Simulation summary

r²SCAN predicts that Al₄Ag₄Mg₅ [I4/m] has a formation energy of -0.07 eV per atom. r²SCAN predicts that Ir₁₂Sc₂Si₇ [P-6] has a formation energy of -0.85 eV per atom. r²SCAN gives ZnRhY [Pnma] a formation energy of -0.75 eV per atom. r²SCAN predicts that Zn₉Co₄Zr₁₁ [Cmmm] has a formation energy of -0.33 eV per atom. r²SCAN predicts that EuOHF [C2/m] has a formation energy of -2.67 eV per atom. r²SCAN predicts that La2Mg4CuAg [Amm2] has a formation energy of -0.20 eV per atom. r²SCAN predicts that Na₂Cu₇O₁₄Se₄Cl₄ [P-1] has a formation energy of -0.97 eV per atom. r²SCAN gives AlGaMg [Pnma] a formation energy of -0.12 eV per atom. r2SCAN+rVV10 gives C16H16F3NO4 [P-1] a formation energy of -0.40 eV per atom. r2SCAN+U predicts that CoCu₆O₈ [Fm-3m] has a formation energy of -0.85 eV per atom. r²SCAN gives Nb₂Sr₄O₉ [P1] a formation energy of -3.10 eV per atom. r²SCAN gives Ca3Cd4ZnO8 [C2/m] a formation energy of -2.01 eV per atom. r2SCAN+rVV10 predicts that Rb2UNpSe6 [Fm-3m] has a formation energy of -1.39 eV per atom. r²SCAN gives K₃H₃F₂S₂O₈ [C2] a formation energy of -1.84 eV per atom. r²SCAN gives Zn₇AuAg₂ [Cm] a formation energy of -0.03 eV per atom. r²SCAN gives Fe₁₄VSi [Cmmm] a formation energy of -0.09 eV per atom. r²SCAN predicts that Ga₇Ti₃ [C2/m] has a formation energy of -0.43 eV per atom. r2SCAN+rVV10 gives AgYBaTe₃ [P2₁/m] a formation energy of -1.49 eV per atom. r2SCAN+rVV10 predicts that C14H15N5O [P-1] has a formation energy of -0.05 eV per atom. r²SCAN gives Ni₇Hf₄Ge₆ [Im-3m] a formation energy of -0.58 eV per atom. r2SCAN+rVV10 predicts that BiSmO₂Br₂ [P4mm] has a formation energy of -2.27 eV per atom. r²SCAN predicts that Pt₂Pd₅Zr [Pbam] has a formation energy of -0.53 eV per atom. r²SCAN gives beta-strontium disilicide [I4₁/amd] a formation energy of -0.41 eV per atom. Experiment gives SrSi2 (I41/amd) a formation enthalpy of -120.9 kJ/mol (298 K, Knudsen effusion mass spectrometry and weight loss). r2SCAN+rVV10 predicts that Na2TlBr5 [Cmcm] has a formation energy of -1.13 eV per atom.